First-principles data

GFN1-xTB (tight binding) run on monoclinic Bi3SbTe6 (Cm), biaxial ε∥ = +1%, (100) plane finished: volume = 30 Å³ per atom
SevenNet-l3i5 (machine-learned potential) run on zincblende GaSb, biaxial ε∥ = -2%, (001) plane finished: volume = 29 Å³ per atom
DFT (PBEsol) run on ThCu2Si2 (P4/nmm) finished: volume = 16 Å³ per atom
PBE+D3(BJ) run on monoclinic BiSbSeTe2 (P21/m), biaxial ε∥ = +2.4%, (010) plane finished: volume = 32 Å³ per atom
MACE-MPA-0 (machine-learned potential) run on monoclinic Mn5Ga3Al2 (C2/m) finished: volume = 14 Å³ per atom
DFT (PBEsol) run on orthorhombic Hf2ZrAl (Pmm2), biaxial ε∥ = +0.8%, (010) plane finished: volume = 20 Å³ per atom
DFT (PBEsol) run on rhombohedral CuInC2O6 (R-3) finished: volume = 10 Å³ per atom
DFT (r2SCAN) run on trigonal MgZn2O3 (P3m1) finished: volume = 12 Å³ per atom
GFN1-xTB (tight binding) run on rhombohedral W6Mo (R-3), biaxial ε∥ = +1.5%, (0001) plane finished: volume = 18 Å³ per atom
PET-MAD-S 1.6 (machine-learned potential) run on trigonal Ge7C (P3m1) finished: volume = 20 Å³ per atom
rigid-ion Morse (force field) run on tetragonal Ba2SrTi3O9 (P4mm) (remark: doubtful) finished: volume = 13 Å³ per atom
PET-MAD-S 1.6 (machine-learned potential) run on NaCl-type SnSb finished: volume = 29 Å³ per atom [experiment: volume 28.79 Å³/atom (diffraction)]
SevenNet-l3i5 (machine-learned potential) run on tetragonal HfZrO4 (I41/a), biaxial ε∥ = +4.5%, (001) plane finished: volume = 12 Å³ per atom
DFT (r2SCAN) run on trigonal CdHgZn2S4 (P3m1) finished: volume = 23 Å³ per atom
PBE+U run on monoclinic CoTeO3F (P21/c) finished: volume = 13 Å³ per atom
DFT (PBE) run on MgGeN2 (P21/c), +2% biaxial strain in the (010) plane finished: volume = 13 Å³ per atom
PET-OMat-S (machine-learned potential) run on L11 CuPt (R-3m) finished: volume = 14 Å³ per atom
DFT (PBE) run on cubic Sr2HfZrO6 (Fm-3m) finished: volume = 14 Å³ per atom
DFT (PBE) run on HgZnS2 (P63mc), +1.5% uniaxial strain along [1-100] finished: volume = 24 Å³ per atom
DFT (PBE) run on Sc5AlN6 (C2/m), -1% uniaxial strain along [100] finished: volume = 11 Å³ per atom
MACE-MPA-0+D3(BJ) (machine-learned potential) run on trigonal Sn2SSe3 (P-3m1), under an applied pressure of 1 GPa finished: volume = 24 Å³ per atom
CHGNet 0.3.0 (machine-learned potential) run on trigonal Al2Cu (P-3m1), biaxial ε∥ = +2.4%, (0001) plane finished: volume = 15 Å³ per atom [experiment: unstrained Al2Cu (I4/mcm): volume 14.96 Å³/atom (diffraction)]
SCAN run on trigonal Sn2GeSeTe2 (P-3m1), biaxial ε∥ = -1.5%, (10-10) plane finished: volume = 28 Å³ per atom
DFT (PBEsol) run on orthorhombic SnGe4Si (Imm2), biaxial ε∥ = -1%, (001) plane finished: volume = 24 Å³ per atom